DFT results

With DFT (PBEsol), we obtain for a neutral Pd vacancy (8-fold site) in Pd3Te4 in C2/m (28-atom cell, Pd-rich) a defect formation energy of 0.65 eV.
With MACE-MPA-0 (machine-learned potential), we obtain for BaRuPtO₆ in P312 (remark: without LO-TO splitting) a top optical phonon of 578 cm-1.
With r2SCAN meta-GGA, we obtain for ordered Ba₀.₂Ca₀.₈Te in C2/m a hole mass (harmonic mean over directions) of 0.369 m_e.
With DFT (PBEsol), we obtain for ZrMnGa₅ in P4/mmm a density of states within about 0.4 eV of the Fermi level of 0.529 states/eV per atom, a spin polarisation near the Fermi level of -29.50 % and a largest spin moment on one atom of 1.066 μB.
With r2SCAN0, we obtain for Al₂SiS in I-42d a computed widest gap near the Fermi level of 2.545 eV and a computed gap between filled and empty levels of 2.545 eV.
With HSE06 hybrid DFT, we obtain for the (010) surface of TaCo6Al5 in Cmmm (6.1 Å film) (remark: doubtful: it includes the strain energy of another functional's geometry) a surface energy of 1.86 J/m2.
With HSE12, we obtain for the (100) face of GeO₂ in Pnma (t_film = 9.7 Å) an ionization energy of 8.52 eV.
Calculations on VFe₂Pt₆ in Fmmm with r2SCAN meta-GGA (remark: doubtful) yield a density of states within about 0.4 eV of the Fermi level of 0.573 states/eV per atom, a spin polarisation near the Fermi level of -42.05 % and a largest spin moment on one atom of 3.332 μB.
Calculations on the (110) face of Ti₂NbSn in Cmcm (t_film = 10.4 Å) with DFT (PBEsol) yield a surface energy of 1.69 J/m2.
With PET-OMat-S (machine-learned potential), we obtain for the (10-10) surface of Sc6MnAs2 in P-62m (6.2 Å film) a surface energy of 0.94 J/m2.
With DFT (PBEsol), we obtain for β-Ga2O3 in C2/m a volume of 10.6 Å³/atom. Experiment gives it a volume of 10.44 Å³/atom (273 K, diffraction).
With HSE06 hybrid DFT, we obtain for Nb₂O₅ in C2/m a shear modulus (Hill average) of 25.46 GPa, a Young's modulus (Hill average) of 67.75 GPa, a Poisson's ratio (Hill average) of 0.330, a longitudinal speed of sound in a polycrystal of 5.303 km/s, a transverse speed of sound in a polycrystal of 2.669 km/s and an elastic Debye temperature of 342.3 K. When Nb2O5 (P2/m) is measured, the shear modulus is 58.5 GPa (polycrystal, 295 K, sonic resonance) and the Poisson's ratio is 0.32 (polycrystal, 295 K, sonic resonance). When Nb2O5 (phase not stated) is measured, the Young's modulus is 171 GPa (ceramic, 298 K, extrapolated to zero porosity).
With vdW-DF, we obtain for a magnesium substitutional on nickel (site 3 of 3) in Ba₆Ni₅O₁₅ in R32 (1 of 5 replaced) a net spin moment of the cell of 0.000 μB and a largest spin moment on one atom of 0.001 μB.
Calculations on a neutral molybdenum-on-cobalt antisite (next to 6 Co, 1 Mo, 2 Ni and 3 Ti) in Ti₂MoCo₆Ni₃ in R3m (periodic cell with 36 atoms) with HISS yield a density of states within about 0.4 eV of the Fermi level of 0.400 states/eV per atom.
With MGGAC, we obtain for a neutral bromine monovacancy (site 4 of 4) in ferroelectric α-K₂ZnBr₄ (periodic cell with 28 atoms) a computed widest gap near the Fermi level of 2.487 eV and a computed gap between filled and empty levels of 1.595 eV.
Calculations on the (100) face of La₃Co₂Si₂N₃ in I4/mmm (t_film = 3.8 Å) with r2SCAN meta-GGA yield a mean distance to the nearest neighbour of 2.089 Å, a distance between the film's outermost nuclei of 2.979 Å and a shortest distance between two atoms of 1.772 Å.
Calculations on Nb₃W₄Mo in P4mm with MACE-MPA-0 (machine-learned potential) yield an energy of formation of -0.03 eV/atom.
Calculations on a hydrogen substitutional on oxygen (4-fold site) in RbCrS₂O₈ in P-3 (1 of 24 replaced) with DFT (PBEsol) yield a net spin moment of the cell of 10 μB and a largest spin moment on one atom of 2.751 μB.
Calculations on the (100) face of ordered Cd₀.₆Zn₀.₄Se₀.₂Te₀.₈ in I-4m2 (t_film = 8.8 Å) with r2SCAN meta-GGA yield an ionization energy of 5.47 eV.
Calculations on the (110) face of half-Heusler VRuSb (t_film = 8.4 Å) with HISS (remark: doubtful: it includes the strain energy of another functional's geometry) yield a surface energy of 1.89 J/m2.
With HSE06 hybrid DFT, we obtain for the (010) face of ordered In₀.₅Ga₀.₅P in Pmc2₁ (t_film = 13.9 Å) an electron affinity of 3.65 eV.
With HSE06 hybrid DFT, we obtain for the (010) face of ordered In₀.₆Ga₀.₄As₀.₆Sb₀.₄ in Imm2 (t_film = 8.7 Å) an ionization energy of 4.80 eV.
With HSE06 hybrid DFT, we obtain for PbSnS₂ in P2₁/c a computed band gap of 1.51 eV. When PbSnS2 (Pnma) is measured, the optical gap is 1.05 eV.
With BLYP, we obtain for the (101) face of PtPd₂Al in I4/mcm (t_film = 11.1 Å) a density of states within about 0.2 eV of the Fermi level of 0.585 states/eV per atom.